First-principles data

crystal	space group	system	functional	remark	result	lab value
SiC (silicon carbide)	No. 156	-	Vashishta (force field)	without LO-TO splitting	ω_max(Γ) 1029 cm-1	SiC (3C (zinc blende), F-43m): highest zone-centre phonon = 797.5 cm⁻¹ (292 K, FTIR reflectance)
MgScSi2	No. 123	-	AM05	-	mean atomic volume 17 Å³/atom	-
YAu2Ge2	No. 139	under 3 GPa pressure	DFT (PBEsol)	-	mean atomic volume 19 Å³/atom	-
Cu2SnGeTe4	I-42m	-	r2SCAN meta-GGA	-	heat of formation 0.0 eV atom⁻¹	-
Al3PAsSb	No. 8	-	TPSSh	-	theoretical band gap 1.3 eV	-
BaAuAgGe2	No. 22	-	optPBE-vdW	-	DOS near EF (about ±0.4 eV) 0.405 states/eV per atom	-
AgSbF4	No. 123	-	PBEsol+D4	doubtful	harmonic mean of the directional hole effective masses 1.643 mₑ	-
LaYC4	No. 65	-	MACE-MPA-0 (machine-learned potential)	-	maximum phonon frequency at Γ (simulation cell) 1696 cm-1; excess enthalpy over a mechanical mixture of I4/mmm YC2 and I4/mmm LaC2 43.30 meV per atom	-
Ag4SiGeS6	Cm	-	PET-OMat-S (machine-learned potential)	-	lowest ω_opt(Γ) (< 0 if imaginary) 28.56 cm-1	-
4H-silver	-	(0001) in-plane biaxial strain of -1%	r2SCAN-L	-	mean atomic volume 18 Å³/atom	unstrained Ag (P63/mmc): volume = 18.04 Å³/atom (diffraction)
SrZnO2 (strontium zinc oxide)	No. 152	-	optB86b-vdW	-	mean atomic volume 15 Å³/atom	SrZnO2 (Pnma): volume = 13.90 Å³/atom (diffraction)
Pb2TeI2	No. 166	-	r2SCAN+rVV10	-	effective mass of electrons 0.25 mₑ	-
W2NbSi6	No. 69	-	HSE06 hybrid DFT	doubtful: it includes the strain energy of another functional's geometry	heat of formation -0.4 eV atom⁻¹	-
Hf2PtS5Se	No. 156	uniaxial strain ∥ [1-100]: -1%	rVV10	-	mean atomic volume 22 Å³/atom	-
SrInGaSe4	No. 23	-	DFT (PBEsol)	-	mean atomic volume 27 Å³/atom	-
AuBr3 (gold(III) bromide)	No. 2	under 4.5 GPa pressure	vdW-DF3-opt1	-	mean atomic volume 25 Å³/atom	AuBr3 (P21/c) at ambient pressure: volume = 30.66 Å³/atom (diffraction)
LaAuSO2	No. 4	under biaxial strain of -3.6% in the (001) plane, other dimensions fixed	r2SCAN meta-GGA	-	lowest ω_opt(Γ) (< 0 if imaginary) 36.98 cm-1	-
α-Sr2VO4	I4/mmm	-	TPSS	doubtful: it includes the strain energy of another functional's geometry	heat of formation -2.8 eV atom⁻¹	-
LaZn5P	No. 123	-	HSE06 hybrid DFT	-	lowest ω_opt(Γ) (< 0 if imaginary) -97.90 cm-1	-
Sn3Ge8Pb	No. 156	(11-20) in-plane biaxial strain of -1.5%	MACE-MPA-0 (machine-learned potential)	-	mean atomic volume 27 Å³/atom	-
CaSiF6	Fm-3m	-	r2SCAN meta-GGA	-	static relative permittivity 4	-
Ba3Eu3Ca2Mg4	I4/mmm	-	HISS	not the ground state	mean atomic volume 44 Å³/atom	-
CsRbLi2Zn2S4	No. 5	-	r2SCAN+SOC	-	effective mass of electrons 0.31 mₑ	-
CdBeSSe	No. 31	(001) in-plane biaxial strain of +2.4%	SevenNet-0 (machine-learned potential)	-	mean atomic volume 22 Å³/atom	-
Sc2MnRu2Sn	No. 164	-	PBEsol+SOC	-	magnetization M 0.5 Bohr magnetons per atom	-
AgNiTe2	No. 166	-	TM	-	DOS near EF (about ±0.2 eV) 0.615 states/eV per atom; mean Fermi velocity ⟨vF⟩ 5.546 10⁵ m/s	-
SrMgPt2Si2	No. 164	-	HSE06 hybrid DFT	-	mean atomic volume 19 Å³/atom	-
Sr3Ca3GeO8	C2/m	-1.5% biaxial strain in the (001) plane	PET-OMat-S+D3(BJ) (machine-learned potential)	-	strain energy Es 5.389 meV per atom; mean biaxial stress (tension positive) -3.827 GPa	-
Rb2LiOCl	No. 123	-	DFT (PBEsol)	-	VRH shear modulus G 16.32 GPa; Young's modulus E in the Hill approximation 40.99 GPa; elastic constant C11 58.04 GPa; elastic constant C12 13.08 GPa; elastic constant C13 7.92 GPa	-
Fe4HfSi3	No. 123	-	DFT (PBEsol)	without LO-TO splitting	ω_max(Γ) 436 cm-1	-
AgTlGeH6	No. 149	-	BLYP	-	DOS near EF (about ±0.2 eV) 0.085 states/eV per atom	-
LaPt3B	No. 99	-	BEEF-vdW	-	DOS near EF (about ±0.2 eV) 0.143 states/eV per atom	-